First-principles data

- B3Si (C2/m), Zn substituting for B (site 4 of 4), 1 in 48: DFT (LDA) (remark: doubtful: the moment doesn't fit the electron count, so bands are partly filled on this k-mesh) calculated largest eigenvalue gap in the neighborhood of the Fermi level 0.429 eV, calculated HOMO-LUMO gap 0.000 eV [experiment: undoped B3Si (Imma): band gap 2.0 eV (diffuse reflectance)]
- TiZr₂TaSe₈ (C2/m, monoclinic), neutral missing Se atom (site 4 of 4), 24-atom host supercell: r2SCAN+D3(BJ) average DOS within approximately ±0.4 eV of the Fermi level 0.525 states/eV per atom